Calculated properties

PBEsol run on In4NP3 [R3m], (0001) in-plane biaxial strain of +2% (remark: doubtful: the average over energy may be far from the value at the Fermi level itself, and can even change the other way) finished: N(E) within ~0.2 eV of E_F = 0.058 states/eV per atom
RS-DDH run on Ba2CaPbTe4 [P2/m] finished: theoretical minimum direct energy gap = 2.659 eV
r²SCAN run on MgCu2SiS4 [I-42m] finished: atomic volume = 18.6 A^3/atom [experimental value: MgCu2SiS4 (Pmn21): volume 18.83 Å³/atom (293 K, diffraction)]
HSE06 run on NbIrSi [F-43m], on the lattice of NbIrGe (remark: without LO-TO splitting) finished: highest optical phonon frequency at Γ = 276 1/cm
PBEsol run on ThCr2Si2-type SrRh2As2 finished: ρ × λ parallel to the c axis = 14.94 10⁻¹⁶ Ω m²
SevenNet-l3i5 (machine-learned potential) run on AsVO4 [I41/amd] finished: atomic volume = 12.3 A^3/atom
RPA@r2SCAN run on GeO2 [Cc] finished: formation enthalpy = -1.80 eV atom⁻¹ [experimental value: GeO2 (phase not stated): formation enthalpy -580 kJ/mol (298 K)]
SCAN run on CdSe (cadmium selenide) [I4/m] finished: theoretical E_gap = 1.10 eV [experimental value: CdSe (phase not stated): band gap 1.7 eV (n-type electrode)]
PBEsol run on BaSi2 [P4332], +1% biaxial strain in the (111) plane finished: theoretical E_gap = 0.00 eV [experimental value: unstrained BaSi2 (Pnma): band gap 1.3 eV]
LDA run on Ge2As2Te5 [P-3m1], uniaxial strain ε = -1.5% along [11-20] (remark: without LO-TO splitting) finished: highest optical phonon frequency at Γ = 198 1/cm
MS0 run on alpha-zinc diphosphide [P43212] finished: theoretical minimum direct energy gap = 2.160 eV [experimental value: smallest direct gap 2.46 eV (optical spectra)]
r²SCAN run on Li5Pd [P-62m] finished: atomic volume = 16.1 A^3/atom